According to HSE, cubic ZnTe has a calculated minimum vertical band gap of 2.148 eV and a direction-averaged hole mass m<sub>h</sub> (harmonic mean) of 0.231 m_e. Measurements on it find a band gap of 2.25 eV (zinc blende) and a hole mass of 0.6 m_e (zincblende).
At the WC level, NaLiSc<sub>2</sub>S<sub>4</sub> [P3m1] (-4.5% equibiaxial strain in (0001)) shows a calculated minimum vertical band gap of 1.910 eV.
According to HSE, lithium niobate-type MgTiO<sub>3</sub> (+2.25% [1-100] uniaxial strain) has a calculated minimum vertical band gap of 5.315 eV, a direction-averaged hole mass m<sub>h</sub> (harmonic mean) of 2.044 m_e, an elastic strain energy of 3.967 meV per atom and a uniaxial stress σ (positive in tension) of 5.457 GPa. Experiment gives unstrained MgTiO3 (R-3) a band gap of 3.7 eV (298 K).
At the DFT-LDA level, C<sub>18</sub>H<sub>12</sub>F<sub>4</sub> [P-1] (-2% [010] uniaxial strain) shows a calculated minimum vertical band gap of 1.642 eV.
According to r²SCAN, BaPbHgO<sub>2</sub>Br<sub>2</sub> [Cm] has a calculated minimum vertical band gap of 3.221 eV.
According to r²SCAN, GaNbO4 [C2/m] (+4.5% biaxial strain in the (001) plane) has a calculated minimum vertical band gap of 3.979 eV.
According to HSE, Ta<sub>3</sub>V<sub>3</sub>N<sub>10</sub> [Amm2] (under biaxial strain of +1% in the (001) plane, other dimensions fixed) has a calculated minimum vertical band gap of 1.431 eV.
According to optB88-vdW, PbZrO3 [Amm2] (+4.5% shear strain between [100] and [010]) has a calculated minimum vertical band gap of 2.854 eV.
At the HSE level, In3Al2B3P8 [P222] shows a calculated minimum vertical band gap of 1.250 eV.
According to HISS, Mo<sub>2</sub>W<sub>2</sub>S<sub>5</sub>Te<sub>3</sub> [P3m1] has a calculated minimum vertical band gap of 0.860 eV.
At the HSE level, Na<sub>2</sub>LiSbSe<sub>4</sub> [I-4] shows a calculated minimum vertical band gap of 2.633 eV, a direction-averaged hole mass m<sub>h</sub> (harmonic mean) of 2.353 m_e and a median energy of optical transitions of 6.100 eV.
At the TASK level, InSiO<sub>3</sub> [P-31m] (-1% [1-100] uniaxial strain) shows a calculated minimum vertical band gap of 3.599 eV.
According to HSE12, Ba2BiTaO6 [R-3] (+3.6% shear strain between [1-100] and [0001]) has a calculated minimum vertical band gap of 3.961 eV. Measurements on Ba2BiTaO6 (R-3) find a band gap of 3.2 eV (film, 40 nm, optical absorption).
According to SCAN, GaBPAs [Pmm2] has a calculated minimum vertical band gap of 0.661 eV.
At the r2SCAN+D3(BJ) level, Ta<sub>2</sub>Se<sub>5</sub> [Pmmn] (under biaxial strain of -3% in the (001) plane, other dimensions fixed) shows a calculated minimum vertical band gap of 0.730 eV.
According to HSE06+D3(BJ), ZrTiSe<sub>4</sub> [P2/m] (remark: doubtful: the gap is so narrow that the bands may be crossed or inverted) has a calculated minimum vertical band gap of 0.372 eV.
At the M06-SX level, Pd<sub>2</sub>SeS<sub>3</sub> [P2<sub>1</sub>] (-1.6% equibiaxial strain in (001)) shows a calculated minimum vertical band gap of 2.167 eV.
At the r²SCAN level, Bi<sub>2</sub>O<sub>2</sub>Te [I4/mmm] (+0.5% [110] uniaxial strain) shows a calculated minimum vertical band gap of 1.357 eV.
At the evGW0@r2SCAN level, ZrGeO<sub>4</sub> [P4/nbm] (under biaxial strain of +2% in the (001) plane, other dimensions fixed) shows a calculated minimum vertical band gap of 5.446 eV.
At the DD-r2SCANH level, La2MoWN6 [R3] (on the lattice of Lu2MoWN6) shows a calculated minimum vertical band gap of 1.796 eV and a median energy of optical transitions of 4.403 eV.
According to evGW0@PBEsol, RbLiCuAs [P2<sub>1</sub>/m] has a calculated minimum vertical band gap of 1.336 eV.
At the HSE level, CeNF [R-3m] (under +1.8% shear between [1-100] and [0001]) shows a calculated minimum vertical band gap of 2.257 eV, an elastic strain energy of 1.061 meV per atom and a shearing stress (τ) of 1.331 GPa.
At the rVV10 level, POF [P2<sub>1</sub>] (uniaxially strained by +3.6% along [001], zero transverse strain) shows a calculated minimum vertical band gap of 4.142 eV.
At the r²SCAN level, Al<sub>3</sub>B<sub>2</sub>As<sub>5</sub> [Imm2] shows a calculated minimum vertical band gap of 1.130 eV.